{"formula": "BaZnGe", "sg": "P63/mmc", "measured": "volume = 27.68 Å³/atom (diffraction)", "xc": "MACE-MPA-0 (machine-learned potential)", "mean atomic volume [Å³ per atom]": 28.5}
{"formula": "Zr4TaAl", "sg": "Amm2", "xc": "AM05", "remark": "doubtful: it includes the strain energy of another functional's geometry", "formation energy from the elements [eV atom⁻¹]": -0.09}
{"formula": "Sn2Ge5Pb", "sg": "R3m", "xc": "r2SCAN", "C33 [GPa]": 107.3, "C44 [GPa]": 27.31, "Hill-averaged Poisson ratio": 0.258, "isotropic aggregate VP [km s⁻¹]": 3.903, "polycrystalline shear wave velocity [km s⁻¹]": 2.230, "Debye temperature ΘD from the average sound velocity [K]": 242.5}
{"formula": "LuMoO4Br", "sg": "P-1", "case": "-1.6% uniaxial strain along [001]", "xc": "r2SCAN", "lowest optical phonon frequency at Γ (imaginary shown as negative) [cm⁻¹]": 44.80}
{"formula": "Sc3Zr2TiCo6", "sg": "Cmmm", "xc": "PBEsol+DMFT", "largest long-lived d-shell local moment in the paramagnetic state [Bohr magnetons]": 0.400, "largest unscreened (instantaneous) d-shell local moment [Bohr magnetons]": 1.608, "quasiparticle mass enhancement factor m*/mb": 1.680}
{"formula": "ordered Mg0.8Zn0.2Se", "sg": "R3m", "xc": "vdW-DF2", "formation energy from the elements [eV atom⁻¹]": -1.30}
{"formula": "HfTi2Fe2OsAl6", "sg": "Cm", "xc": "HISS", "computed band gap Eg [eV]": 0.84}
{"formula": "Ti2Cr", "sg": "Cmcm", "case": "biaxially strained by -1.5% in the (001) plane", "xc": "r2SCAN", "remark": "without LO-TO splitting", "top zone-centre optical mode [cm⁻¹]": 290}
{"formula": "NaBC", "sg": "P63/mmc", "xc": "PBEsol", "mean atomic volume [Å³ per atom]": 9.5}
{"formula": "SrMo2Si2C", "sg": "P4/mmm", "xc": "r2SCAN", "ρab (phonon-limited, 300 K) [micro-ohm cm]": 30.53, "c-axis electron-phonon resistivity at 300 K [micro-ohm cm]": 103.9, "electron-phonon coupling constant λ": 0.459, "electron MFP at 300 K [nm]": 5.007}
{"formula": "In2GaN3", "sg": "P-3m1", "case": "+1.5% uniaxial strain along [0001], other dimensions held", "xc": "r2SCAN", "strain energy per atom [meV/atom]": 3.112, "stress along the uniaxial loading direction (positive for tension) [GPa]": 6.019}
{"formula": "Hf2ZrGa3Al6", "sg": "Fmmm", "case": "biaxially strained by +1.6% in the (001) plane", "xc": "vdW-DF", "mean atomic volume [Å³ per atom]": 18.8}